compound	space group	system	theory	remark	result	experimental value
CoMnP	P-62m	+0.75% uniaxial strain along [1-100]	PBEsol	-	mean atomic volume 10.9 A^3/atom	unstrained CoMnP (Pnma): volume 11.68 Å³/atom (diffraction)
MgHgS2	R3m	-2.4% uniaxial strain along [11-20], other dimensions held	PBE+D3	-	lowest Γ-point phonon frequency excluding acoustic modes (imaginary reported as negative) 44.31 1/cm	-
N<sub>3</sub>Nb<sub>2</sub>Ta<sub>4</sub>	Cm	-	PET-OMat-S (machine-learned potential)	without LO-TO splitting	maximum zone-center phonon frequency (no LO-TO splitting) 613 1/cm	-
YNiAl	P-62m	-	PBEsol	-	mean atomic volume 17.6 A^3/atom	-
Pd3Ni	C2/c	-	PBEsol	-	total magnetic moment per atom 0.48 μB/atom	-
ordered In<sub>0.25</sub>Ga<sub>0.75</sub>Se	P3m1	-	LDA	-	bulk elastic modulus 37 GPa	-
GeMn<sub>5</sub>NiSn	Amm2	-1.5% uniaxial strain along [001]	PBE	-	cell parameter a 4.222 Å; unit-cell parameter b 5.361 Å; lattice constant c 9.077 Å; mass density 8.483 g/cm3; mean nearest-neighbour (NN) spacing 2.509 Å; minimum first-shell distance around Ni 2.505 Å	-
O<sub>7</sub>SiSnY<sub>2</sub>	Cm	-	r2SCAN	-	mass density 4.602 g/cm3; mean nearest-neighbour (NN) spacing 1.844 Å; cell parameter a 6.787 Å; unit-cell parameter b 9.254 Å; lattice constant c 5.108 Å; β (conventional cell) 100.8 deg	-
Li<sub>2</sub>S<sub>4</sub>ScY	C2/m	on the lattice of Li2ScBiS4	LDA	-	m<sub>h</sub>* (harmonic average over directions) 0.916 m0	-
Mo<sub>3</sub>S<sub>8</sub>Sn	Pmm2	-	LDA	doubtful: the average over energy may be far from the value at the Fermi level itself, and can even change the other way	density of states within about 0.4 eV of the Fermi energy 0.224 states/eV per atom	-
LiHgB2C2	P-3m1	at 6 GPa	PBE+D3(BJ)	-	density of states within about 0.2 eV of the Fermi energy 0.239 states/eV per atom	-
antiperovskite Ca<sub>3</sub>NSb	-	on the lattice of Ca3NBi	LDA	-	conduction-band effective mass 0.14 m0	-